Computed values

[WC] MgLa4Zn (space group P4/mmm): calculated band gap = 0.00 eV
[TM] Al4NPAs2 (space group P-42m), +2% biaxial strain in the (001) plane: volume = 18.5 Å³/atom
[HSE06+BSE] In2FrCl3 (space group I4/mmm, no. 139): lowest direct exciton binding energy = 0.566 eV
[PBEsol+DMFT] PbSnNb10 (space group C2/m, no. 12), under uniaxial strain of -0.75% in the [100] direction: calculated band gap = 0.00 eV
[PET-MAD-S 1.6+D3(BJ) (machine-learned potential)] ZrSnSSe3 (space group P3m1), at 1.5 GPa: lowest optical-branch frequency at the BZ center (negative for an imaginary mode) = 29.75 cm⁻¹
[DFT (PBEsol)] InAg2F5 (space group Immm, no. 71): lowest optical-branch frequency at the BZ center (negative for an imaginary mode) = 46.24 cm⁻¹
[HSE06 hybrid DFT] PbS2 (space group Pnnm, no. 58): calculated band gap = 1.19 eV
[PET-OMat-S+D3(BJ) (machine-learned potential)] ordered BCl1.5I1.5 (space group Pm, no. 6): lowest optical-branch frequency at the BZ center (negative for an imaginary mode) = 21.15 cm⁻¹
[r2SCAN meta-GGA] PdY2Te (space group R3m, no. 160): density of states within about 0.2 eV of the Fermi energy = 0.363 states/eV per atom, average Fermi velocity = 3.420 10⁵ m/s, directionally averaged bare plasma frequency = 2.273 eV, bare in-plane plasma frequency ω_p,ab = 2.350 eV, free-carrier plasma energy in the c direction = 2.111 eV, orientationally averaged ρλ figure of merit = 42.35 10⁻¹⁶ Ω m²
[MACE-MPA-0 (machine-learned potential)] CuAu-type In0.5Ga0.5P, under uniaxial strain of +0.5% in the [001] direction: strain energy = 0.126 meV atom⁻¹, uniaxial stress (tension positive) = 0.337 GPa
[DFT (PBEsol)] Al5N4P (space group I-4m2, no. 119): volume = 12.0 Å³/atom
[MACE-MPA-0 (machine-learned potential)] Cd2Mg2STe3 (space group Pmm2, no. 25): E_form = -0.76 eV per atom
[vdW-DF2] ZrSiC2 (space group P63mc), -2.25% biaxial strain in the (0001) plane: strain energy = 13.04 meV atom⁻¹, ⟨σ_∥⟩ (tension positive) = -6.823 GPa
[r2SCAN+SOC] Sc9HfZr2 (space group Immm): density of states within about 0.4 eV of the Fermi energy = 1.488 states/eV per atom
[r2SCAN meta-GGA] Ba2MgCrO6 (space group Fm-3m) (remark: without LO-TO splitting): highest phonon wavenumber at q = 0 (without LO–TO splitting) = 721 cm⁻¹
[DFT (PBEsol)] CoWGe (space group P63mc, no. 186): D_calc = 13.15 g cm⁻³, average nearest-neighbor distance = 2.429 Å, length of lattice vector a = 4.070 Å, lattice constant c = 5.553 Å, avg. NN distance at the W site (14 neighbors) = 2.747 Å
[vdW-DF-cx] Mg3NSb (space group Pm-3m), +0.8% biaxial strain in the (001) plane: strain energy = 1.174 meV atom⁻¹, ⟨σ_∥⟩ (tension positive) = 1.328 GPa
[DFT (PBEsol)] CdSrC2N4 (space group R-3m, no. 166), (1,1) superlattice: volume = 14.9 Å³/atom
[PET-OMat-S (machine-learned potential)] RuTiZrN3 (space group P312, no. 149): volume = 10.7 Å³/atom
[r2SCAN meta-GGA] Al3Cu2IrY3 (space group P-62m, no. 189): D_calc = 6.388 g cm⁻³, average nearest-neighbor distance = 2.738 Å, length of lattice vector a = 7.145 Å, lattice constant c = 3.922 Å, avg. NN distance at the Cu site (9 neighbors) = 2.869 Å
[HSE06 hybrid DFT] CrTiAg2S4 (space group P2/m, no. 10), fixed Na2TiCrS4 cell: net magnetic moment μ = 0.50 μ_B/atom
[SevenNet-0 (machine-learned potential)] ordered Ta0.5Nb0.5P2 (space group P1, no. 1): volume = 16.2 Å³/atom
[PET-OMat-S (machine-learned potential)] CdSrBa2S4 (space group Cmmm, no. 65) (remark: without LO-TO splitting): highest phonon wavenumber at q = 0 (without LO–TO splitting) = 258 cm⁻¹
[GFN1-xTB (tight binding)] 3R-MoSe2, under uniaxial strain of -1% in the [11-20] direction (remark: doubtful: it relaxed to a cell whose proportions differ from the given one's by over 8%; without LO-TO splitting): highest phonon wavenumber at q = 0 (without LO–TO splitting) = 291 cm⁻¹ [measured: MoSe2 (2H, P63/mmc): highest zone-centre phonon = 353 cm⁻¹ (few layers, film, 2 layers, 300 K, confocal Raman)]
[HSE06+D3(BJ)] Mo2Ti2S5Te3 (space group P3m1, no. 156), under uniaxial strain of +1.5% in the [1-100] direction: density of states within about 0.4 eV of the Fermi energy = 0.214 states/eV per atom, strain energy = 1.489 meV atom⁻¹, uniaxial stress (tension positive) = 1.966 GPa
[DFT (PBEsol)] Cu5W (space group R32, no. 155): lowest optical-branch frequency at the BZ center (negative for an imaginary mode) = 84.21 cm⁻¹
[DD-r2SCANH+SOC] GaAl3Mg2O8 (space group Cm, no. 8): calculated min. direct gap = 8.153 eV
[PBEsol+DMFT] Ru2TiCN2 (space group Cm, no. 8), fixed TiMo2CN2 cell: calculated band gap = 0.00 eV
[DFT (PBEsol)] Al2Na6AsP3 (space group Cm, no. 8) (remark: doubtful): reciprocal of the direction-averaged inverse hole effective mass = 1.523 mₑ
[Stillinger-Weber (force field)] ordered HgSe0.2Te0.8 (space group I-4, no. 82): arithmetic mean of the Voigt and Reuss shear moduli = 15.11 GPa, modulus of elasticity (Hill average) = 40.68 GPa, elastic stiffness constant C11 = 61.58 GPa, elastic stiffness constant C12 = 33.86 GPa, elastic stiffness constant C13 = 36.45 GPa, elastic stiffness constant C33 = 59.05 GPa
[PET-OMat-S (machine-learned potential)] CoKTe2 (space group R3m, no. 160): lowest optical-branch frequency at the BZ center (negative for an imaginary mode) = 80.52 cm⁻¹
[PET-OMat-S (machine-learned potential)] PtNi3Co2Fe2 (space group Fmmm, no. 69): arithmetic mean of the Voigt and Reuss shear moduli = 95.93 GPa, modulus of elasticity (Hill average) = 245.7 GPa, highest phonon frequency at q = 0 for the cell used in the calculation = 293.5 cm⁻¹, mixing energy relative to FeCoNi2 and FeCoPt2 in the P4/mmm structure = -0.090 meV atom⁻¹, ν (Hill average) = 0.281, longitudinal sound speed in the polycrystalline material = 5.446 km s⁻¹